CaScCu2Si2 in P-3m1 (on the lattice of CaScCu2Ga2) was studied in HSE12, where its calculated E_gap equals 0.00 eV.
Within DFT (PBEsol), BeCd2S2Se in I-4m2 is found to have a harmonic mean of the directional hole effective masses of 0.313 mₑ, a modulus of rigidity (Hill average) of 22.57 GPa, a Young's modulus (Voigt–Reuss–Hill average) of 60.86 GPa, an elastic stiffness c11 of 100.5 GPa and an elastic stiffness c12 of 36.54 GPa.
Within DFT (PBEsol), Y2Ni2GeSi in P-6m2, no. 187 is found to have an elastic stiffness c33 of 94.37 GPa, an elastic stiffness c44 of 65.96 GPa, a Poisson's ratio from the Hill-averaged bulk and shear moduli of 0.303, a longitudinal sound velocity v_l (polycrystalline) of 5.227 km s⁻¹, a v_t (polycrystal) of 2.781 km s⁻¹ and a Debye temperature from elastic constants of 356.5 K.
Mg2Ga2O5 in R3m was studied in HSE06 hybrid DFT, where its calculated E_gap equals 4.14 eV.
Within r2SCAN meta-GGA, Zn5SeTe4 in I-4m2, no. 119 is found to have a harmonic mean of the directional hole effective masses of 0.251 mₑ.
In2Al5Sb4As3 in R3m, no. 160 (at a pressure of 3 GPa) was studied in HSE06 hybrid DFT, where its ΔV/V_0 equals -4.522 %.
Within r2SCAN meta-GGA, C49 titanium disilicide in Cmcm, no. 63 is found to have a density of electronic states g(E) within roughly 0.2 eV on either side of the Fermi level of 0.248 states/eV per atom, a polarization-averaged intraband plasma energy of 3.311 eV and a (ρλ)_avg over directions of 22.00 10⁻¹⁶ Ω m². In the lab, TiSi2 (Fddd) shows a plasma energy of 4.2 eV (optical).
VZr2Se5S in Cm was studied in HSE06+D3(BJ), where its calculated E_gap equals 0.00 eV.
BaCaZn2Ge2 in P-3m1, no. 164 was studied in DFT (PBEsol), where its bulk modulus K equals 49 GPa.
CdHgSeTe in P-6m2, no. 187 was studied in r2SCAN meta-GGA (remark: doubtful: it includes the strain energy of another functional's geometry), where its ΔE_f equals -0.32 eV/atom.
argon (Ar) in Pm-3n, no. 223 (at a pressure of 1.5 GPa) was studied in HSE06+D3, where its calculated E_gap equals 10.17 eV. Experimentally, Ar (Fm-3m) at ambient pressure has a band gap of 14.2 eV (exciton series limit in absorption and reflection).
Within PET-MAD-S 1.6 (machine-learned potential), AgTeF6 in Fm-3m, no. 225 (+1.6% equibiaxial strain in (111)) is found to have a softest optical mode frequency at q = 0 (negative if unstable) of 33.07 1/cm.